Computed values

rev-vdW-DF2 predicts that Ru2Cl5Br (space group Amm2) (-1.5% biaxial strain in the (001) plane) (remark: doubtful) has an elastic strain energy of 2.551 meV atom⁻¹.
GW (G0W0 from PBE) predicts that NbVO5 (space group Cm, #8) has a calculated bandgap of 3.15 eV.
DFT-PBE predicts that CaInAs (space group P3m1, #156) (remark: without LO-TO splitting) has a top zone-centre optical mode of 182 1/cm.
DFT-PBEsol gives Sr2HfNbO6 (space group P4/mmm, #123) a crystal density of 6.761 g/cc, an average nearest-neighbor distance ⟨dNN⟩ of 2.188 Å, an a-axis lattice constant of 4.049 Å, a length of lattice vector c of 8.127 Å and a mean distance d_avg of the 4 nearest atoms from the Nb site of 2.017 Å.
SevenNet-l3i5 (machine-learned potential) gives TiSiC2 (space group P63mc) (-4.5% uniaxial strain along [1-100]) a lowest optical phonon frequency at Γ (imaginary shown as negative) of 76.73 1/cm.
DFT-PBEsol predicts that RbCeOSe (space group Pmm2) (+3.6% biaxial strain in the (001) plane, other dimensions held) has an average nearest-neighbor distance ⟨dNN⟩ of 2.605 Å, a shortest center-to-vertex distance in the O coordination polyhedron of 2.203 Å and a first-shell O bond distance (max.) of 2.203 Å.
DFT-PBEsol gives CoNiGeSi (space group P2_1, #4) ((010) biaxial strain, ε = +3%) an a-axis lattice constant of 4.647 Å, a lattice parameter b of 4.417 Å, a length of lattice vector c of 4.660 Å, a crystal density of 7.581 g/cc, an average nearest-neighbor distance ⟨dNN⟩ of 2.326 Å and a shortest center-to-vertex distance in the Si coordination polyhedron of 2.303 Å.
DFT-PBEsol gives a freestanding sheet of SnPtS3Se a calculated smallest direct gap of 1.560 eV.
PBE+D3(BJ) gives Nb4SSe7 (space group Pm, #6) a mean atomic volume of 21.0 Å³/atom.
DFT-PBEsol gives NiAs-type NiTe (space group P63/mmc) (-0.5% biaxial strain in the (0001) plane) a mean atomic volume of 17.6 Å³/atom. When unstrained NiTe (P63/mmc) is measured, the volume is 18.15 Å³/atom (diffraction).
PW91 predicts that cubic lanthanum aluminate (space group Pm-3m, #221) ((001) biaxial strain, ε = +2.4%) has a calculated smallest direct gap of 3.337 eV. In the lab, unstrained LaAlO3 (R-3c) shows a band gap of 5.6 eV (single crystal, optical measurement).
SevenNet-0 (machine-learned potential) gives CsSbO2 (space group C2/c) a mean atomic volume of 25.2 Å³/atom.
PET-OMat-S+D3(BJ) (machine-learned potential) gives Zn2Ga3AlO8 (space group R-3m, #166) ((0001) biaxial strain, ε = +1.5%) a mean atomic volume of 10.6 Å³/atom.
DFT-PBEsol predicts that indium arsenide (InAs) (space group Pa-3, #205) has an a-axis lattice constant of 7.428 Å, a crystal density of 6.150 g/cc and an average nearest-neighbor distance ⟨dNN⟩ of 2.625 Å. When InAs (zincblende, F-43m) is measured, the density is 5.7 g/cm³ (298 K).
DFT-PBEsol predicts that Mg6ZnS7 (space group R-3m, #166) has a mean atomic volume of 17.1 Å³/atom.
LAK gives La2LuAlO6 (space group P4/mmm) a calculated bandgap of 1.79 eV.